Simulation summary

compound, symmetry, case, functional, remark, result, expt.
chalcopyrite magnesium germanium diarsenide, -, "substitutional tantalum impurity at the germanium site, 1 in every 8 substituted", r2SCAN+rVV10, -, substitution energy 0.80 eV, -
Ge1 Hf1 Si1 Ta2, "Pmc2₁, No. 26", -, DFT-LDA, -, density of states within about 0.4 eV of the Fermi level 0.330 states/eV per atom, -
Be1 S1 Se3 Zn3, "R3m, No. 160", -, OFR2, -, hole mass (harmonic mean over directions) 0.361 m_e; energy of mixing from BeZn3Se4 and BeZn3S4 in the P-43m structure 8.225 meV/atom, -
Cu₂FeGe₃ (copper iron germanide), "Cmmm, No. 65", -, PET-OMat-S (machine-learned potential), -, volume 15.2 Å³ per atom, -
Ga6Al2Se5S3, P3m1, "neutral H interstitial, 48-atom cell, from the pure elements", HSE06+D3(BJ), doubtful: it includes the strain energy of another functional's geometry, defect formation energy 1.69 eV, -
Bi2 O5 Te1, "Aem2, No. 39", "substitutional gallium impurity at the tellurium site, 1 in every 4 substituted", N12-SX, -, calculated widest gap near the Fermi level 2.679 eV; calculated gap between filled and empty levels 0.891 eV; net spin moment of the cell 1 μB; largest spin moment on one atom 0.209 μB, undoped Bi2 O5 Te1 (Aem2): band gap = 3.21 eV
ThCr2Si2-type SmCo₂Si₂(101), -, 7.2 Å thick film, SOGGA, doubtful: it includes the strain energy of another functional's geometry, surface energy 2.25 J/m², -
Ti₆Al₂N (titanium aluminum nitride), "P-3m1, No. 164", "neutral aluminum-on-titanium antisite defect, 27-atom cell, chemical potentials of the pure elements", GGA-PBEsol, -, defect formation energy 0.29 eV, -
Sc6ZnSb2, P-62m, "neutral Zn-on-Sb antisite, 27-atom cell", r²SCAN, -, mean outward shift of the defect site's first shell of neighbours -0.039 Å; largest shift of a host atom 0.090 Å, -
Ta4Nb3VC8, P2/m, "neutral C interstitial, 32-atom cell, from the pure elements", r2SCAN+SOC, doubtful: it includes the strain energy of another functional's geometry, defect formation energy 4.20 eV, -
Ni2In3Bi, Fmm2, -, GGA-PBEsol, -, volume 18.8 Å³ per atom, -
LaB₈ (lanthanum boride), "P6/mmm, No. 191", -, HSE, -, energy of formation 0.64 eV per atom, -
CdHg5SeTe5, P1, "I substituting for Te (site 1 of 5), 1 in 10", DFT-LDA, -, calculated gap between filled and empty levels 0.000 eV, -
Ge2 Si1 Sn1(010), "Pmc2₁, No. 26", 14.2 Å layer with hydrogen surface passivation, r²SCAN, -, ionization potential 4.30 eV, -
Ga5 P1 Sb4(010), "Imm2, No. 44", 10.6 Å thick film, HSE, -, surface energy 0.58 J/m², -
ZrPdGe (zirconium palladium germanide), "Pnma, No. 62", -, HSE, doubtful: it includes the strain energy of another functional's geometry, energy of formation -1.08 eV per atom, -
Pd2Ge3, Pnma, "(001) surface, 12.6 Å film", optB88-vdW, -, work function 4.67 eV, -
Al4 As1 In1 P4(100), "Imm2, No. 44", 7.9 Å thick film, MACE-MPA-0 (machine-learned potential), -, surface energy 0.71 J/m², -
Mg4Pt2Ga3, -, "(100) film, about 14 Å thick (on the ordered crystal's own axes), with In for the outermost Mg", r²SCAN, -, density of states within about 0.2 eV of the Fermi level 0.256 states/eV per atom, -
Na1 O2 Rb5 Te1, "P4/mmm, No. 123", "substitutional chlorine impurity at the tellurium site, 1 in every 4 substituted", HSE, -, largest spin moment on one atom 0.008 μB, -
Pt-Ni-Cu-Al compound Pt₃Ni₂CuAl₆, "P2/m, No. 10", "substitutional iron impurity at the nickel site, 1 in every 4 substituted", GGA-PBEsol, -, lattice constant a 5.761 Å; lattice constant b 3.179 Å; lattice constant c 9.175 Å; mean distance from the doped site to its 14 nearest neighbours 2.741 Å; change in volume per atom -0.232 %, -
Ca₃ZnO₄ (calcium zinc oxide), "Cmmm, No. 65", "neutral zinc vacancy, simulation box of 32 atoms", DD-RSH-CAM, -, calculated widest gap near the Fermi level 2.929 eV; net spin moment of the cell 2 μB; largest spin moment on one atom 0.470 μB, -
Al1 Na1 P2 Se6, -, "neutral aluminum vacancy in a sheet, 40-atom cell, chemical potentials of the pure elements", r²SCAN, -, defect formation energy 5.30 eV, -
Ti-Rh-Al compound Ti₆Rh₇Al₁₆, "Fm-3m, No. 225", -, vdW-DF-cx, doubtful: it includes the strain energy of another functional's geometry, energy of formation -0.72 eV per atom, -
Hf-Co-Au compound Hf₂CoAu, "P2₁/m, No. 11", "(010) surface, 8.3 Å thick film", SevenNet-l3i5 (machine-learned potential), -, surface energy 1.32 J/m², -
Mo2CrRuN4, P3m1, -, r²SCAN, -, energy of formation -0.22 eV per atom, -
Cu₃BiS₄ (copper bismuth sulfide), "I-42m, No. 121", "neutral hydrogen interstitial defect, 32-atom cell, chemical potentials of the pure elements", HSE, doubtful: it includes the strain energy of another functional's geometry, defect formation energy -0.04 eV, -
TaMoS3Se, P-3m1, "neutral Se vacancy, 36-atom cell", rMS-RPBEl, -, density of states within about 0.4 eV of the Fermi level 0.288 states/eV per atom, -
Rh-Bi compound RhBi₄, "P4/nbm, No. 125", "(110) surface, 13.3 Å thick film", DFT-LDA, -, work function 3.99 eV, -
Ta-Nb-Mn compound Ta₂Nb₂Mn, "I4/mmm, No. 139", -, r²SCAN, -, density of states within about 0.4 eV of the Fermi level 0.839 states/eV per atom, -
Rb₂CuAuCl₆ (rubidium copper gold chloride), "I4/mmm, No. 139", "(100) surface, 7.0 Å thick film", r²SCAN, -, surface energy 0.16 J/m², -
Ge1 Pb1 Si4 Sn6, "C222, No. 21", -, r²SCAN, -, volume 29.1 Å³ per atom, -